Q: What does r2SCAN give for thortveitite-type cobalt pyroarsenate?
A: The volume per atom is 11.8 Å³ per atom.
Experimentally, Co2As2O7 (P-1) has a volume of 11.81 Å³/atom (295 K, diffraction).

Q: What does r2SCAN give for CeCaO3 in Pnma?
A: The formation energy is -3.43 eV/atom.

Q: What does r2SCAN give for Au4In3Sn5 in P-4m2?
A: The total magnetic moment per atom is 0.00 μB per atom.

Q: What does r2SCANh give for BiBa4O2Br in P4mm?
A: The formation energy is -2.26 eV/atom.

Task: estimate the r2SCAN result for AuFe3N in Pm-3m.
Answer: maximum local moment m_max 2.58 μB, magnetic polarization J 1.62 T, Fermi-level spin polarization magnitude 71 % and energy of the lowest non-ferromagnetic order relative to the ferromagnetic state 14 meV per magnetic atom

Q: What does r2SCAN give for KHg2 in Imma?
A: The total magnetic moment per atom is 0.00 μB per atom.

Q: What does HSE06 give for ordered Se3Br1.5Cl0.5 in P1?
A: The computed direct band gap is 1.58 eV.

Q: What does r2SCAN give for ε-NbN in P63/mmc?
A: The volume per atom is 10.8 Å³ per atom.
Experimentally, NbN (Fm-3m) has a volume of 10.47 Å³/atom (diffraction).

Task: estimate the HSE06 result for SrMnO3 in Pm-3m.
Answer: E_g (HSE06) 1.94 eV
Experiment gives SrMnO3 (4H hexagonal perovskite, P63/mmc) a band gap of 2.5 eV (film, UV-Vis transmission).

Q: What does r2SCAN give for La2Ir2Pt2P3 in I-4m2?
A: The volume per atom is 18.3 Å³ per atom.

Task: estimate the HSE06 result for AlLuF6 in P312.
Answer: computed direct band gap 10.04 eV

Q: What does r2SCAN give for Hf6Sc2Lu in Cm?
A: The volume per atom is 23.2 Å³ per atom.

Task: estimate the r2SCAN result for MnFeNiPt2 in Cm.
Answer: total magnetic moment per atom 1.68 μB per atom

Task: estimate the r2SCAN+rVV10 result for SrAg2I4 in R3m.
Answer: formation energy -0.94 eV/atom

Q: What does r2SCAN give for CrB-type YSi in Cmcm?
A: The total magnetic moment per atom is 0.00 μB per atom.

Task: estimate the r2SCAN result for ZnLi3H5 in I4/mcm.
Answer: formation energy -0.23 eV/atom

Task: estimate the r2SCAN result for CsC2N3 in R3.
Answer: total magnetic moment per atom 0.00 μB per atom

Q: What does r2SCAN give for Al7InLa3Sr in R3m?
A: The computed band-gap energy is 0.00 eV.

Task: estimate the r2SCAN result for Cu2Ni3SrSb3 in Cmcm.
Answer: volumetric mass density 7.55 g/cc, E_coh per atom 3.75 eV/atom and electronic density of states at the Fermi level N(E_F) 0.52 per eV per atom

Task: estimate the r2SCANh result for AlKSe2 in C2/c.
Answer: computed direct band gap 3.74 eV, volumetric mass density 3.29 g/cc and decomposition energy (negative if stable) -120 meV atom⁻¹

Q: What does r2SCAN give for Hf2Cs3F11 in I4/mmm?
A: The computed band-gap energy is 7.88 eV.

Task: estimate the r2SCAN+D4 result for BiLi5S4 in R-3m.
Answer: decomposition energy (negative if stable) 21 meV atom⁻¹

Task: estimate the r2SCAN+rVV10 result for CsMgPdF5 in Imma.
Answer: volumetric mass density 4.74 g/cc, decomposition energy (negative if stable) 19 meV atom⁻¹ and E_coh per atom 4.23 eV/atom

Task: estimate the PBE result for CdCN2 (cadmium cyanamide) in R-3m.
Answer: formation energy 0.11 eV/atom